Task: estimate the MS-PBEl result for tetragonal PtIrAl2 [I-4m2].
Answer: theoretical band gap 0.00 eV

Q: What does HSE06 give for tetragonal Ga4SnAs2Se [I-42m]?
A: The theoretical band gap is 0.82 eV.

Q: What does HSE06 give for hexagonal TaIrNi [P6_3/mmc]?
A: The theoretical band gap is 0.00 eV.

Q: What does PBEsol+SOC give for tetragonal Ga2GeTe [I-42d] (pressure: 4 GPa)?
A: The theoretical band gap is 0.39 eV.

Q: What does HISS give for K2Li2SnTe4 [Fmm2] (+2.4% biaxial strain in the (001) plane)?
A: The theoretical band gap is 2.08 eV.

As measured, MgZnO2 (alloy, P63mc) has a band gap of 4.5 eV (film).
Q: What does PBEsol give for rhombohedral MgZnO2 [R-3m]?
A: The theoretical band gap is 2.25 eV.

Task: estimate the r2SCAN result for monoclinic ScCuSe2 [C2/m].
Answer: theoretical band gap 0.92 eV

Task: estimate the HSE06 result for trigonal Ba2SrZn2 [P-3m1].
Answer: theoretical band gap 0.00 eV

Q: What does PBEsol give for tetragonal Ni6Ga4MgAl [I4/mmm]?
A: The theoretical band gap is 0.00 eV.

Q: What does OFR2 give for orthorhombic TaWAu8 [Cmmm]?
A: The theoretical band gap is 0.00 eV.

Q: What does r2SCANh give for CuAgGa2Br8 [C2]?
A: The theoretical band gap is 3.09 eV.

Task: estimate the optB88-vdW result for monoclinic CuPdNi2 [P2/m].
Answer: theoretical band gap 0.00 eV